DFT results

Task: estimate the HSEsol result for Sr2ZrSnO6 (Amm2, no. 38).
Answer: theoretical band gap E_g 4.28 eV

Task: estimate the MACE-MPA-0 (machine-learned potential) result for ordered LiCoP0.25As0.75 (Amm2, no. 38).
Answer: bulk elastic modulus 62 GPa

Task: estimate the r2SCAN meta-GGA result for Nb2TiVO8 (Pmmm, no. 47).
Answer: heat of formation -2.97 eV/atom

Task: estimate the DFT (PBE) result for InF3 (Pm-3m) (on the lattice of ScF3).
Answer: bulk elastic modulus 128 GPa

Q: What does DFT (PBE) give for TaSi3C4 (Cm) (+1% biaxial strain in the (100) plane)?
A: The density of states within about 0.2 eV of the Fermi energy is 0.202 states/eV per atom, the strain energy per atom is 1.637 meV atom⁻¹ and the average in-plane normal stress (+ tensile, − compressive) is 3.317 GPa.

Q: What does r2SCAN meta-GGA give for TaVWN3 (Amm2, no. 38) (+1.2% [001] uniaxial strain)?
A: The unit-cell parameter a is 2.803 Å, the b is 2.854 Å, the c-axis length is 14.98 Å, the mass density is 12.69 g cm⁻³, the average nearest-neighbor distance ⟨d_NN⟩ is 2.159 Å and the min. Ta–1NN distance is 2.168 Å.

Q: What does DFT (PBE) give for ordered Ta0.5Nb0.5As0.5P0.5 (Imm2, no. 44) ((010) plane strained biaxially by +1.5%) (remark: doubtful)?
A: The density of states within about 0.2 eV of the Fermi energy is 0.156 states/eV per atom.

Q: What does MS2 give for Al3Ge2 (P4/mbm, no. 127) (remark: doubtful)?
A: The density of states within about 0.2 eV of the Fermi energy is 0.423 states/eV per atom.

Task: estimate the HSE06 hybrid DFT result for a sheet of CdI2.
Answer: theoretical band gap E_g 3.77 eV

Q: What does PBE+U give for KMnOF3 (Pbam)?
A: The cell volume per atom is 15.0 Å³/atom.

Task: estimate the SevenNet-0 (machine-learned potential) result for a sheet of GeS (germanium monosulfide) (uniaxially strained by -0.75% along a shortest lattice vector) (remark: without LO-TO splitting).
Answer: highest phonon wavenumber at q = 0 (without LO–TO splitting) 226 1/cm

Q: What does DFT-LDA give for P (Cmce) (+1% biaxial strain in the (010) plane)?
A: The frequency of the lowest Γ-point optical mode (negative values denote imaginary frequencies) is 91.97 1/cm.

Task: estimate the SevenNet-0 (machine-learned potential) result for ordered Si0.5Ge0.5 (Cm, no. 8) ((001) plane strained biaxially by +3.6%).
Answer: strain energy per atom 19.57 meV atom⁻¹ and average in-plane normal stress (+ tensile, − compressive) 3.819 GPa

Q: What does DFT (PBEsol) give for YZn5 (P6/mmm)?
A: The heat of formation is -0.31 eV/atom.

Q: What does PET-OMAD-S (machine-learned potential) give for LuAlO3 (LuAP) (P63/mmc, no. 194) ((10-10) plane strained biaxially by -0.5%)?
A: The cell volume per atom is 11.2 Å³/atom.

Task: estimate the r2SCAN meta-GGA result for Ni (nickel).
Answer: cell volume per atom 10.5 Å³/atom
As measured, Ni (Fm-3m) has a volume of 10.94 Å³/atom (293 K, diffraction).

Task: estimate the RPBE result for LiBaAs (P-6m2, no. 187) (+2.4% biaxial strain in (0001), no Poisson relaxation).
Answer: frequency of the lowest Γ-point optical mode (negative values denote imaginary frequencies) 62.66 1/cm

Task: estimate the HSE06@PBE result for KNbWO6 (Imma).
Answer: theoretical band gap E_g 4.54 eV

Q: What does DFT (PBEsol) give for HfTiVN3 (P3m1, no. 156) ((10-10) plane strained biaxially by -0.8%)?
A: The cell volume per atom is 9.6 Å³/atom.

Task: estimate the MACE-MPA-0 (machine-learned potential) result for Ta3Mo2C5 (Immm, no. 71) ((100) plane strained biaxially by +2%).
Answer: strain energy per atom 17.08 meV atom⁻¹ and average in-plane normal stress (+ tensile, − compressive) 12.09 GPa

Q: What does r2SCAN meta-GGA give for HfZrSe2Te2 (Pm) (+2% uniaxial strain along [010])?
A: The density of states within about 0.2 eV of the Fermi energy is 0.126 states/eV per atom.

Task: estimate the DFT (PBE) result for Mg4CuSe5 (I4/mmm, no. 139).
Answer: density of states within about 0.2 eV of the Fermi energy 0.333 states/eV per atom

Q: What does PET-OMAD-S (machine-learned potential) give for Rb3TiF7 (P4/mbm, no. 127) (-1.5% [100] uniaxial strain)?
A: The cell volume per atom is 17.6 Å³/atom.
Measurements on unstrained Rb3TiF7 (P4/mbm) find a volume of 18.28 Å³/atom (diffraction).

Task: estimate the DFT (PBEsol) result for MnFe2Ni9 (P4/mmm) (remark: doubtful: it includes the strain energy of another functional's geometry).
Answer: heat of formation -0.11 eV/atom

Q: What does HSE06@PBE give for SnWO5 (I4mm, no. 107) (P = 6 GPa)?
A: The theoretical band gap E_g is 3.92 eV.

Task: estimate the DFT (PBEsol) result for TaNbVN3 (P-6m2) (P-6m2 order with 14% unlike pairs).
Answer: theoretical band gap E_g 0.00 eV

Q: What does DFT (PBEsol) give for In2GaPAs2 (P-4m2, no. 115) ((001) plane strained biaxially by +1%)?
A: The strain energy per atom is 1.328 meV atom⁻¹ and the average in-plane normal stress (+ tensile, − compressive) is 0.859 GPa.

Task: estimate the DFT (PBEsol) result for Ta2NbWO8 (Imm2, no. 44) ((001) plane strained biaxially by -1.6%).
Answer: density of states within about 0.4 eV of the Fermi energy 0.343 states/eV per atom, strain energy per atom 4.395 meV atom⁻¹ and average in-plane normal stress (+ tensile, − compressive) -4.052 GPa

Q: What does MACE-MPA-0+D3(BJ) (machine-learned potential) give for Li2BaTa2O7 (I4/mmm, no. 139)?
A: The cell volume per atom is 12.3 Å³/atom.

Q: What does SevenNet-0 (machine-learned potential) give for ordered Sn0.25Si0.75O2 (Immm, no. 71)?
A: The heat of formation is -2.28 eV/atom.

Task: estimate the DFT (PBE) result for BaMg2Bi2 (P-3m1, no. 164) ((0001) plane strained biaxially by +1.5%).
Answer: frequency of the lowest Γ-point optical mode (negative values denote imaginary frequencies) 47.88 1/cm

Task: estimate the GFN1-xTB (tight binding) result for CoNi2Si6 (P-3m1, no. 164).
Answer: cell volume per atom 14.4 Å³/atom